Computed values

r2SCAN+rVV10 predicts that Tl3Ce2YS6 (C2/m, #12) has a VBM offset between the two spin channels of 1.02 eV and an opposite-spin CBM relative to the overall CBM of 0.28 eV.

r2SCAN+rVV10 gives BiSbF8 (P21/m) an effective mass of holes in the b direction of 2.4 m_0 and a m*_h,∥c of 8.3 m_0.

r2SCAN predicts that Ni6GaSe2 (I4mm, #107) has a calculated band gap of 0.00 eV.

r2SCAN gives KNaPrNbO5 (P4/nmm, #129) a mean atoms-in-molecules (AIM) charge on K of 0.86 e, a mean atoms-in-molecules (AIM) charge on Na of 0.87 e, a mean atoms-in-molecules (AIM) charge on Pr of 2.25 e, a mean atoms-in-molecules (AIM) charge on Nb of 2.70 e and a mean atoms-in-molecules (AIM) charge on O of -1.34 e.

r2SCAN gives monoclinic CuF2 an electron DOS effective mass of 10 m_0, an effective density of states in the conduction band at room temperature of 8.4e+20 cm^-3, a CB1–CB2 separation within the CBM spin channel of 0.00 eV, a hole effective mass m_p* of 4.6 m_0, a DOS effective mass m*_DOS (holes) of 4.5 m_0 and a hole effective density of states (Nv) at room temperature of 2.4e+20 cm^-3.

r2SCAN shifted to the HSE06 gap + spin-orbit coupling gives Ra2SrUO6 (P21/c) a threshold energy for direct absorption of 1 per micrometer of 4.46 eV, a calculated absorption onset relative to the band gap of 0.67 eV, a threshold energy for direct absorption of 10 per micrometer of 5.48 eV, a direct optical absorption coefficient α at λ = 589 nm of 0.00 per μm and an ideal solar cell efficiency η (thickness L = 0.5 μm, direct absorption) of 0.1 %.

r2SCAN predicts that anatase-type ZrO2 (I41/amd) has an average electron effective mass of 0.67 m_0.

r2SCAN predicts that Mn2Ni (I41/amd) has a Mn 3d PDOS at E_F (states/eV/Mn atom) of 0.42 and a Ni 3d PDOS at E_F (states/eV/Ni atom) of 0.39.

GW (G₀W₀@r2SCAN) gives MgHfO3 (R3c, #161) a calculated band gap of 7.67 eV.

HSE06 gives CsPb(CO3)F (P-6m2, #187) a calculated direct band gap of 5.02 eV, a bandgap calculated with spin–orbit coupling (SOC) of 3.98 eV and a calculated direct band gap with SOC of 3.98 eV. Measurements on CsPb(CO3)F (P-6m2) find a band gap of 4.15 eV.

r2SCAN gives Ti2Ni2Al (P4/mbm, #127) a C11 of 253 GPa, a C12 of 127 GPa, a C13 of 116 GPa, a C33 of 246 GPa, a C44 of 82.4 GPa and a C66 of 88.9 GPa.

r2SCAN predicts that Y2Ni2Ag3 (Cmmm) has an average Bader volume per Y atom of 15.2 Å^3, an average Bader volume per Ni atom of 18.1 Å^3 and an average Bader volume per Ag atom of 21.8 Å^3.